{"compound": "Se3Zr", "space_group": "P21/m, #11", "method": "DFT-PBE", "energy of formation [eV/atom]": -1.07}
{"compound": "fluorite-type BaF2", "experiment": "a = 6.2 Å (cubic, 300 K)", "method": "BLYP", "lattice constant a [Å]": 6.317}
{"compound": "Cs2F6Hf", "space_group": "P-3m1, #164", "method": "HSE06+D3", "remark": "without LO-TO splitting", "top optical phonon [cm-1]": 587}
{"compound": "OS6Sn2Sr2Zn", "space_group": "P-421m, #113", "experiment": "a = 9.664, c = 6.33 Å (tetragonal)", "method": "rev-vdW-DF2", "lattice constant a [Å]": 9.681, "lattice constant c [Å]": 6.335}
{"compound": "A15 Nb3Al", "space_group": "Pm-3n", "method": "RPBE", "net moment [μB/atom]": 0.00}
{"compound": "BiClO2Pb", "space_group": "Cmcm, #63", "experiment": "optical gap = 2.45 eV (at an unstated temperature, by diffuse reflectance, on a powder)", "method": "rev-vdW-DF2", "calculated band gap [eV]": 2.05}
{"compound": "Tl3CuNb2Se12", "space_group": "P21/c", "method": "rev-vdW-DF2", "lattice constant a [Å]": 9.572, "lattice constant b [Å]": 13.290, "lattice constant c [Å]": 16.980, "cell angle β [degrees]": 117.85}
{"compound": "B11 TiAu", "space_group": "P4/nmm", "experiment": "a = 3.335, c = 6.028 Å", "method": "DFT (LDA)", "lattice constant a [Å]": 3.280, "lattice constant c [Å]": 5.942}
{"compound": "pyrite-type P2Si", "method": "r2SCANh", "energy of formation [eV/atom]": -0.14}
{"compound": "DyFeO3 orthoferrite", "experiment": "static permittivity = 24.2 (along b, 2 K, LCR meter at 27 kHz)", "method": "r2SCAN+D4, with HSE06's ε∞", "static permittivity": 27.6}
{"compound": "In2MgS4", "space_group": "Imma, #74", "system": "r2SCAN-optimized structure", "method": "r2SCAN0", "calculated band gap [eV]": 2.96}
{"compound": "ZnWO4", "space_group": "P2/c", "method": "DFT (LDA)", "remark": "the highest of several in any direction", "LO phonon at Γ [cm⁻¹]": 888}
{"compound": "EuF3", "space_group": "Pnma, #62", "method": "r2SCAN+D3", "net moment [μB/atom]": 1.50}
{"compound": "NaCl-type BrLi", "experiment": "BrLi (Fm-3m): highest zone-centre phonon = 170 cm⁻¹ (film, far-infrared transmission)", "method": "PET-OMat, harmonic, on a structure that the potential relaxed and DFT didn't", "remark": "without LO-TO splitting", "top optical phonon [cm-1]": 144}
{"compound": "Mn15Si26", "space_group": "I-42d, #122", "system": "r2SCAN-optimized structure", "experiment": "band gap = 0.7 eV (single crystal, thermal gap, extrapolated to 0 K, corrected for MnSi precipitates, resistivity vs temperature)", "method": "hybrid DFT (HSE06)", "calculated band gap [eV]": 0.31}
{"compound": "Ba3Dy2P4S16", "space_group": "Pbcn", "method": "LAK", "remark": "4f levels left out", "calculated least direct gap [eV]": 2.97}
{"compound": "wurtzite-derived N3PZn2", "experiment": "a = 9.418, b = 5.44, c = 4.948 Å (powder X-ray diffraction, on the paper's own axes)", "method": "DFT-PBEsol", "lattice constant a [Å]": 9.296, "lattice constant b [Å]": 5.431, "lattice constant c [Å]": 4.939}
{"compound": "rock salt LaS", "space_group": "Fm-3m, #225", "experiment": "volume = 24.24 Å³/atom (diffraction)", "method": "B3LYP", "volume [Å³/atom]": 26.3}
{"compound": "Ti2GaN", "space_group": "P63/mmc", "experiment": "a = 3, c = 13.3 Å", "method": "rev-vdW-DF2", "lattice constant a [Å]": 2.999, "lattice constant c [Å]": 13.242}
{"compound": "Cu2ZnSiS4", "space_group": "Pmn21", "experiment": "a = 7.437, b = 6.4, c = 6.139 Å (296 K, diffraction, on the paper's own axes)", "method": "PBE+D3", "lattice constant a [Å]": 7.274, "lattice constant b [Å]": 6.373, "lattice constant c [Å]": 6.097}
{"compound": "BaGa2O8Si2", "space_group": "C2/c, #15", "experiment": "BaGa2O8Si2 (phase not stated): static permittivity = 7.6 (ceramic, at microwave frequency)", "method": "DFT-PBE", "static permittivity": 8.6}
{"compound": "Al2FeO4", "space_group": "Fd-3m, #227", "experiment": "shear modulus = 83.95 GPa (spinel, 298 K, Hill average from single-crystal constants, ultrasonic pulse), Poisson's ratio = 0.324 (spinel, 298 K, Hill average from single-crystal constants, ultrasonic pulse), C11 = 266 GPa (single crystal, MHz ultrasonics), C12 = 182.5 GPa (single crystal, MHz ultrasonics)", "method": "AM05", "isotropic shear modulus [GPa]": 79.7, "isotropic Young's modulus [GPa]": 211, "isotropic Poisson's ratio": 0.320, "elastic constant C11 [GPa]": 266, "elastic constant C12 [GPa]": 159, "elastic constant C13 [GPa]": 159}
{"compound": "half-Heusler CoSbZr", "experiment": "a = 6.068 Å (half-Heusler)", "method": "DFT-PBEsol", "lattice constant a [Å]": 6.022}
{"compound": "B19 PdTi", "space_group": "Pmma, #51", "experiment": "PdTi (Pm-3m): volume = 16.08 Å³/atom (diffraction)", "method": "r2SCAN+rVV10", "volume [Å³/atom]": 15.4}